Task: estimate the r2SCAN+rVV10 result for LiBeN in R3m, rhombohedral.
Answer: net magnetic moment 0.00 μB per atom

Q: What does r2SCAN+rVV10 give for VF2 in P-31m (remark: the magnetic order is undecided)?
A: The net magnetic moment is 0.33 μB per atom.

Task: estimate the GGA-PBE result for Ag$_{2}$NiCl$_{4}$ in Cmmm, orthorhombic.
Answer: theoretical band gap 0.60 eV

Task: estimate the PBEsol+DMFT at 600 K with a fixed double counting, paramagnetic result for NdFeNi$_{3}$B in P6/mmm, hexagonal (double counting: fixed, kelvin: 600) (remark: 4f levels left out; 4f moments left out).
Answer: paramagnet's gap by DMFT 0.0 eV, paramagnet's largest lasting local moment along one axis by DMFT 2.3 μB and largest instantaneous local moment along one axis by DMFT 2.58 μB

Task: estimate the r2SCAN+U result for Y$_{2}$NiCoO$_{6}$ in P2$_{1}$/c, monoclinic.
Answer: density 6.09 g/cm³ and energy above competing phases -6 meV/atom

Q: What does r²SCAN give for LuSbO$_{4}$ in I4$_{1}$md, tetragonal?
A: The density is 7.78 g/cm³, the energy above competing phases is 94 meV/atom and the cohesive energy is 5.55 eV/atom.

Q: What does HSE give for BaBiO$_{2}$Br in Cmcm, orthorhombic?
A: The theoretical band gap is 4.22 eV.

Q: What does PBE0 give for CaBeF$_{4}$ in I4$_{1}$/amd, tetragonal?
A: The volume is 12.2 Å³ per atom.

Task: estimate the r2SCAN+U result for Cs2NiPdCl6 in Fm-3m.
Answer: density 4.27 g/cm³

Q: What does r²SCAN give for wurtzite ZnS?
A: The volume is 19.6 Å³ per atom.
As measured, it has a volume of 19.81 Å³/atom (diffraction).

Q: What does r²SCAN give for VCuSi2 in P4/nmm?
A: The formation energy is -0.32 eV per atom.

Q: What does r2SCANh give for BaMg$_{3}$S$_{4}$ in I$\bar{4}$2m, tetragonal?
A: The volume is 24.0 Å³ per atom.

Task: estimate the r²SCAN result for LaAu$_{2}$ in P$\bar{6}$2m, hexagonal.
Answer: theoretical band gap 0.00 eV

Task: estimate the r²SCAN result for UOs$_{2}$Be$_{2}$ in I4/mmm, tetragonal.
Answer: largest atomic moment 1.96 μB, magnetisation 0.29 T, size of the spin polarisation at Fermi level 67 % and lead of parallel spins over the best other order 5 meV per magnetic atom

Q: What does r²SCAN give for MnAuGe in F-43m?
A: The net magnetic moment is 1.39 μB per atom.

Task: estimate the GGA-PBE result for δ-AlO(OH) in Pmn2$_{1}$, orthorhombic.
Answer: formation energy -2.24 eV per atom
When AlO(OH) (boehmite, Cmcm) is measured, the formation enthalpy is -994 kJ/mol, or -2.58 eV/atom (298 K).

Q: What does r2SCAN+rVV10 give for Na3Al3Sb4 in I-43d?
A: The density is 4.21 g/cm³, the energy above competing phases is 141 meV/atom and the cohesive energy is 2.83 eV/atom.

Task: estimate the r2SCAN+D4 result for PI4Cl3 in Cm.
Answer: formation energy -0.39 eV per atom

Q: What does rev-vdW-DF2 give for Bi$_{3}$Al$_{2}$Te$_{3}$I$_{2}$Br$_{7}$ in Cm, monoclinic?
A: The formation energy is -0.70 eV per atom.

Q: What does GGA-PBE give for Tm$_{2}$WO$_{6}$ in P312, trigonal (remark: 4f moments left out)?
A: The net magnetic moment is 0.00 μB per atom.

Q: What does r2SCAN+rVV10 give for Bi$_{2}$Ta$_{3}$Te$_{5}$ in I$\bar{4}$3m, cubic?
A: The formation energy is -0.26 eV per atom.

Task: estimate the r²SCAN result for ScZn2Sn in P4/mmm.
Answer: theoretical band gap 0.00 eV

Q: What does r²SCAN give for Gd2AlGe6 in C2/m?
A: The largest atomic moment is 7.08 μB, the magnetisation is 0.00 T and the size of the spin polarisation at Fermi level is 0.0 %.

Q: What does r²SCAN give for LiCaSiB7 in Pmc21?
A: The shear modulus is 68 GPa and the Young's modulus is 173 GPa.

Q: What does r²SCAN give for Sm$_{4}$N in Pm$\bar{3}$m, cubic?
A: The density is 7.77 g/cm³, the energy above competing phases is 148 meV/atom and the states at Fermi level is 0.99 per eV per atom.

Task: estimate the r²SCAN result for BaCu$_{2}$ in P6/mmm, hexagonal.
Answer: shear modulus 21 GPa and Young's modulus 53 GPa

Q: What does GGA-PBE give for LaBi$_{2}$O$_{4}$I in P4/mmm, tetragonal?
A: The net magnetic moment is 0.00 μB per atom.

Task: estimate the r²SCAN result for Mo$_{3}$B$_{2}$ in Cmmm, orthorhombic.
Answer: density 9.02 g/cm³, cohesive energy 6.25 eV/atom and states at Fermi level 0.46 per eV per atom
Measurements on Mo3B2 (tetragonal, P4/mbm) find a density of 9.07 g/cm³ (theoretical density from lattice).

Task: estimate the r²SCAN result for Lu$_{12}$Co$_{5}$Pd$_{2}$ in Imm2, orthorhombic.
Answer: density 10.59 g/cm³, energy above competing phases 77 meV/atom, cohesive energy 4.65 eV/atom and states at Fermi level 0.77 per eV per atom

Q: What does a fit to the RPA's screening (on r2SCAN's bands) give for CsLiZn2Br6 in I4/mcm?
A: The inverse range of the screening is 1.15 Å⁻¹.

Q: What does HSE give for CsBaCl3 in Cmcm?
A: The theoretical least direct gap is 6.62 eV.

Q: What does r2SCAN+rVV10 give for AgYSe2 in P-3m1?
A: The net magnetic moment is 0.00 μB per atom.